Calculated properties

DFT (PBEsol) run on cubic diamond (C), -1% equibiaxial strain in (001) finished: theoretical lowest direct band-gap energy E_dir = 5.494 eV; vs measured: unstrained C (diamond, Fd-3m): smallest direct gap = 7.3 eV (298 K)
PBE0@PBE run on AlB3N4 (#215) finished: theoretical lowest direct band-gap energy E_dir = 5.633 eV
GW (G₀W₀@PBE) run on zinc-blende GaAs (F-43m), +0.75% shear strain between [110] and [001] finished: theoretical lowest direct band-gap energy E_dir = 1.185 eV; vs measured: unstrained GaAs (F-43m): band gap = 1.4 eV (300 K)
HSE06@PBE run on AlBAs2 (#115), uniaxial strain ∥ [100]: +1%, transverse dimensions constant finished: theoretical lowest direct band-gap energy E_dir = 1.282 eV
HSE06@PBE run on KLaS2 (R-3m), +4.5% biaxial strain in the (0001) plane finished: theoretical lowest direct band-gap energy E_dir = 3.923 eV
hybrid DFT (HSE06) run on Pb2SnSTe2 (P-3m1) finished: theoretical lowest direct band-gap energy E_dir = 0.589 eV
GW (G₀W₀@PBEsol) run on rock-salt PbSe (Fm-3m) finished: theoretical lowest direct band-gap energy E_dir = 0.591 eV; vs measured: smallest direct gap = 0.29 eV (rocksalt, 300 K)
HSE06@PBE run on zirconium platinum germanide (ZrPtGe) (#216), at a pressure of 6 GPa finished: theoretical lowest direct band-gap energy E_dir = 2.496 eV
DFT (PBE) run on AlSrSiH (#156), -0.75% equibiaxial strain in (0001) finished: theoretical lowest direct band-gap energy E_dir = 1.430 eV
HSE06@PBE run on calcium chloride (CaCl2) (#225), using the SrCl2 cell parameters finished: theoretical lowest direct band-gap energy E_dir = 6.539 eV; vs measured: unstrained CaCl2 (Pnnm): band gap = 10.5 eV (single crystal, XPS and quantum yield)
DFT (PBE) run on GaBNP (#156) finished: theoretical lowest direct band-gap energy E_dir = 0.441 eV
DFT (PBE) run on zinc blende GaP, +1.6% equibiaxial strain in (001) finished: theoretical lowest direct band-gap energy E_dir = 1.639 eV; vs measured: unstrained GaP (F-43m): smallest direct gap = 2.74 eV (approximate)
GW (G₀W₀@PBE) run on w-BN, at a pressure of 6 GPa finished: theoretical lowest direct band-gap energy E_dir = 10.33 eV; vs measured: BN (hexagonal layered, P63/mmc): smallest direct gap = 6.36 eV (film, 300 K, photocurrent excitation spectroscopy)
vdW-DF-cx run on cubic Li3Sb finished: theoretical lowest direct band-gap energy E_dir = 2.236 eV; vs measured: Li3Sb (Fm-3m): smallest direct gap = 3.1 eV (film, optical)
HSE06@PBE run on matlockite-type BaFCl, at a pressure of 1.5 GPa finished: theoretical lowest direct band-gap energy E_dir = 6.773 eV
vdW-DF-C09 run on rubidium lanthanum sulfide (RbLaS2) (#166) finished: theoretical lowest direct band-gap energy E_dir = 2.650 eV